Simulation summary

Crystal & Symmetry & System & Method & Remark & Result & observed \\
\hline
NiAs-type titanium(II) telluride & - & at a pressure of 1.5 GPa & r2SCAN+D3(BJ)-ATM & - & volume per atom 20.6 Å^3/atom & TiTe (P63/mmc) at ambient pressure: volume = 20.34 Å³/atom (diffraction) \\
monoclinic CoFe & #12 & - & GGA-PBEsol & - & volume per atom 10.0 Å^3/atom & CoFe (Pm-3m): volume = 11.66 Å³/atom (diffraction) \\
orthorhombic BaAg$_2$SiTe$_3$Se & #35 & - & WC & - & volume per atom 29.1 Å^3/atom & - \\
tetragonal ordered Sc$_2$Rh$_4$ZnIn$_{0.5}$Ga$_{0.5}$ & #139 & - & GGA-PBEsol & - & near-Fermi-level density of states (DOS, window half-width ≈ 0.4 eV) 0.341 states/eV per atom & - \\
trigonal Cu$_4$In$_3$Sn$_2$Sb & #156 & - & SevenNet-l3i5 (machine-learned potential) & - & bulk modulus B$_0$ 63 GPa & - \\
orthorhombic SrCu$_2$SiTe$_4$ & #23 & - & PET-OMat-S (machine-learned potential) & - & volume per atom 29.7 Å^3/atom & - \\
rhombohedral Ag$_4$Sn$_3$Se$_8$ & #166 & (11$\bar{2}$0) biaxial strain, ε = -2.4% & LDA & - & near-Fermi-level density of states (DOS, window half-width ≈ 0.4 eV) 0.321 states/eV per atom & - \\
trigonal barium silicide & #164 & -1% strain applied along the [1$\bar{1}$00] axis & MS-PBEl & - & near-Fermi-level density of states (DOS, window half-width ≈ 0.2 eV) 0.250 states/eV per atom; avg. Fermi velocity v$_F$ 5.617 10⁵ m/s; strain energy per atom 0.793 meV atom⁻¹; σ$_{uniaxial}$ (tensile > 0) -0.956 GPa & - \\
CsIrF6 & R-3m & +0.75% uniaxial strain along [0001] & MN15-L & - & largest local magnetic moment (spin contribution) 1.488 μB & - \\
trigonal ordered Ga$_{0.875}$Al$_{0.125}$Te$_{0.125}$Se$_{0.875}$ & #156 & - & BEEF-vdW & - & electron effective mass m* 0.16 m_e & - \\
orthorhombic ordered Ta$_{0.5}$Nb$_{0.5}$Al$_3$ & #65 & - & HSE06 & - & near-Fermi-level density of states (DOS, window half-width ≈ 0.4 eV) 0.116 states/eV per atom & - \\
tetragonal Ti$_2$TaSn & #131 & (001) biaxial strain, ε = +2% & optB88-vdW & - & near-Fermi-level density of states (DOS, window half-width ≈ 0.2 eV) 1.681 states/eV per atom & - \\
triclinic C$_{16}$H$_{14}$IN$_3$S$_2$ & #1 & at a pressure of 4.5 GPa & r2SCAN+D3(BJ)-ATM & - & directional harmonic mean hole mass ⟨1/m$_h$*⟩⁻¹ 6.240 m_e & - \\
tetragonal SrMgCoGa$_2$ & #123 & AFM, alternating (100) planes & GGA-PBEsol & - & largest local magnetic moment (spin contribution) 0.000 μB; energy relative to the ferromagnetically initialized state 3.11 meV per Co atom & - \\
tetragonal V$_3$Ag$_2$ & #139 & - & HSE06 & - & calculated band gap 0.00 eV & - \\
orthorhombic Mn$_4$FeCo$_3$ & #47 & - & BEEF-vdW & - & magnetic moment 1.89 μ_B/atom & - \\
monoclinic ordered Si$_{1.5}$Ge$_{0.5}$C$_3$ & #8 & -2.4% strain applied along the [100] axis & SevenNet-0 (machine-learned potential) & - & strain energy per atom 5.405 meV atom⁻¹; σ$_{uniaxial}$ (tensile > 0) -7.447 GPa & - \\
tetragonal HgSnBi$_2$ & #123 & - & PET-OMat-S (machine-learned potential) & without LO-TO splitting & highest optical phonon frequency at Γ 78 cm^-1 & - \\
cubic NbIr$_2$ & #227 & - & r²SCAN & - & bulk modulus B$_0$ 303 GPa & - \\
trigonal TiGe$_2$O$_6$ & #162 & - & GGA-PBEsol & - & directional harmonic mean hole mass ⟨1/m$_h$*⟩⁻¹ 1.028 m_e; arithmetic mean of the Voigt and Reuss shear moduli 137.7 GPa; Young's modulus (Voigt–Reuss–Hill average) 345.1 GPa; elastic stiffness constant C$_{11}$ 429.4 GPa; elastic stiffness constant C$_{12}$ 169.2 GPa & - \\
PtS & P42/mmc & - & r²SCAN & doubtful & directional harmonic mean hole mass ⟨1/m$_h$*⟩⁻¹ 0.439 m_e & - \\
tetragonal Be$_4$ZnTe$_5$ & #119 & - & GGA-PBEsol & - & elastic stiffness constant C$_{13}$ 41.07 GPa; elastic stiffness constant C$_{33}$ 93.58 GPa; elastic stiffness constant C$_{44}$ 44.88 GPa; median optical transition energy E$_{med}$ 4.984 eV; Voigt-Reuss-Hill Poisson ratio ν$_{VRH}$ 0.243; polycrystalline longitudinal elastic wave velocity v$_l$ 4.487 km s⁻¹ & - \\
cubic Eu$_2$Pt & #225 & - & HSE06 & doubtful: it includes the strain energy of another functional's geometry & enthalpy of formation -0.72 eV per atom & - \\
corundum-type Mg$_4$Ta$_2$O$_9$ & - & - & MS2 & - & electron effective mass m* 1.16 m_e & - \\